DFT results

Q: What does PBEsol+D3 give for a sheet of As2Se3?
A: The electron affinity is 3.82 eV.

Q: What does PBE+D4 give for tetragonal ordered GaP0.5As0.5 (#115) (on the lattice of Al2PAs)?
A: The K0 is 76 GPa.

Task: estimate the MACE-MPA-0 (machine-learned potential) result for trigonal Fe3Co2Mn (#164).
Answer: K0 167 GPa

Q: What does GGA-PBE give for monoclinic IrPt (#12)?
A: The density of electronic states g(E) within roughly 0.2 eV on either side of the Fermi level is 1.306 states/eV per atom and the average vF is 3.838 10⁵ m/s.

Q: What does GGA-PBE give for monoclinic RuCoSi2 (#4)?
A: The mean atomic volume is 12.3 Å³/atom.

Task: estimate the r²SCAN+SOC result for Ta2Nb3N5 (C2/m) (remark: doubtful: it includes the strain energy of another functional's geometry).
Answer: ΔHf -1.11 eV per atom

Q: What does GGA-PBE give for AgCrZrTe4 (P2/m)?
A: The largest on-site spin moment is 2.837 Bohr magnetons.

Q: What does GGA-PBEsol give for tetragonal HfTaC2 (#123)?
A: The ΔHf is -0.87 eV per atom.

Q: What does CHGNet 0.3.0 (machine-learned potential) give for rhombohedral CuGaO2 (copper gallium oxide) (#160) (at 1.5 GPa)?
A: The mean atomic volume is 12.4 Å³/atom.
Experiment gives CuGaO2 (R-3m) at ambient pressure a volume of 11.32 Å³/atom (diffraction).

Task: estimate the WC result for SrMn4O8 (R-3m).
Answer: ΔHf -2.16 eV per atom

Task: estimate the r2SCAN meta-GGA result for monoclinic PdNi3Ge4 (#6).
Answer: electronic density of states at the Fermi level N(EF) 0.255 states/eV per atom

Task: estimate the SevenNet-l3i5 (machine-learned potential) result for AlB2-type ScB2 (P6/mmm) (remark: without LO-TO splitting).
Answer: highest-frequency Γ mode without LO–TO splitting 569 1/cm

Task: estimate the LDA (VWN) result for trigonal ordered Zr0.5Ti0.5S2 (#164) (+5.4% shear strain between [0001] and [1-100]).
Answer: calculated E_gap 0.00 eV

Q: What does GGA-PBEsol give for monoclinic ordered Hf0.5Ti0.5O2 (#12) (-1.5% uniaxial strain along [010])?
A: The d_max from Hf to its first coordination shell is 2.151 Å and the mean transverse strain ε_trans is 0.565 %.

Q: What does vdW-DF-cx give for h-BN (P63/mmc) (+2.4% biaxial strain in the (0001) plane, other dimensions held) (remark: doubtful)?
A: The directionally averaged hole effective mass (harmonic mean) is 0.909 m₀.

Task: estimate the DFT-LDA result for tetragonal B2AsSb (#115) (+1% biaxial strain in the (001) plane).
Answer: strain energy Es 2.413 meV/atom and mean in-plane stress (negative in compression) 2.506 GPa